Simulation summary

crystal  space group  system  theory  remark  result  experiment
Sc2Co3Ir3B4  Cmmm, orthorhombic  -  AM05  -  V/N 11.4 Å³/atom  -
TiAuZn2  F-43m  -  PET-MAD-S 1.6 (machine-learned potential)  -  formation enthalpy -0.28 eV atom⁻¹  -
magnesia  -  +3.6% biaxial strain in the (110) plane  vdW-DF-cx  -  V/N 10.3 Å³/atom  unstrained MgO (Fm-3m): volume = 9.34 Å³/atom (diffraction)
Fe2BiSbO8  Immm  +2.4% uniaxial strain along [100]  HSE06  doubtful: two programs disagree under PBEsol  mean nearest-neighbour (NN) spacing 2.006 Å; minimum first-shell distance around Fe 2.024 Å; maximum distance from Fe to its first-shell neighbors 2.033 Å  -
Ag3InGa2Te6  C2, monoclinic  -  PBEsol  -  polycrystalline transverse sound velocity 1.585 km/s; Debye temperature Θ_D from the average sound velocity 169.2 K  -
HgCuSTe  R3m, rhombohedral  -  PBEsol  -  density of electronic states g(E) within roughly 0.2 eV on either side of the Fermi level 0.578 states/eV per atom  -
Ba4Zn3AgGe4  I-42m, tetragonal  -  PET-OMat-S (machine-learned potential)  without LO-TO splitting  highest phonon wavenumber at q = 0 (without LO–TO splitting) 156 cm-1  -
BeCdSe2  Pmn2_1, orthorhombic  -  PBEsol  -  V/N 21.7 Å³/atom  -
hexagonal MnPtGa  P63/mmc  -  PBEsol  -  wavenumber of the lowest-lying optical phonon at the Brillouin zone centre (negative if imaginary) 63.00 cm-1  -
LaYCu2Ge2  P-3m1  -  PET-MAD-S 1.6 (machine-learned potential)  -  single-crystal elastic constant C44 50.65 GPa; isotropic Poisson ratio (VRH) 0.240; speed of sound (longitudinal, polycrystalline) 4.683 km/s; polycrystalline transverse sound velocity 2.737 km/s; Debye temperature Θ_D from the average sound velocity 330.0 K  -
wurtzite MgTe  P63mc  +3% biaxial strain in the (0001) plane, other dimensions held  r2SCAN  -  calculated E_g^dir 2.778 eV  unstrained MgTe (β, wurtzite, P63mc): band gap = 3.49 eV (direct)
D019 WCo3  P63/mmc  -3% uniaxial strain along [0001], other dimensions held  r2SCAN  -  wavenumber of the lowest-lying optical phonon at the Brillouin zone centre (negative if imaginary) 107.2 cm-1  -
HfSeH2  I4mm, tetragonal  -  TASK  -  m_h* (harmonic average over directions) 0.249 m_e  -
KInO2  P6_3/mmc, hexagonal  +1% biaxial strain in the (11-20) plane  N12  -  wavenumber of the lowest-lying optical phonon at the Brillouin zone centre (negative if imaginary) 33.67 cm-1; average ε_∞ 3.712; directionally averaged long-wavelength refractive index 1.927  -
Mg2SiSe4  I-42m, tetragonal  -  HSE06  -  calculated VBM–CBM gap 3.69 eV  -
Sr8RuIr3  Pm-3m  +1% uniaxial strain along [111]  r2SCAN  -  density of electronic states g(E) within roughly 0.4 eV on either side of the Fermi level 0.726 states/eV per atom; strain energy E_s 0.182 meV atom⁻¹; σ (uniaxial, tension positive) 0.197 GPa  -